First-principles data

r2SCAN gives HfFeIrAl (space group F-43m) a computed electronic band gap of 0.5 eV.

LAK predicts that K2HfCl2I4 (space group C2/m) has a computed electronic band gap of 2.6 eV.

PBEsol gives Rb4PbP2 (space group R-3m) a computed electronic band gap of 0.0 eV.

HSE06 predicts that InSbF6 (space group C2/m) (+0.75% shear strain between [100] and [010]) (remark: doubtful: the cell may not be fully relaxed) has a computed electronic band gap of 4.3 eV.

DD-RSH-CAM predicts that AlSb (space group F-43m) has a computed electronic band gap of 1.8 eV. Experiment gives it a band gap of 1.6 eV.

MN12-L gives TaW5 (space group Cmmm) a computed electronic band gap of 0.0 eV.

evGW0@r2SCAN predicts that KGeSb (space group P3m1) has a computed electronic band gap of 0.7 eV.

MS0 gives Ru2CoAl3 (space group P4/mmm) a computed electronic band gap of 0.0 eV.